We ran r2SCAN+rVV10 on trigonal indium antimonide (InSb) (space group P3̄m1) and found that its volume is 35.0 Å³/atom. Experiment gives InSb (F-43m) a volume of 33.85 Å³/atom (diffraction).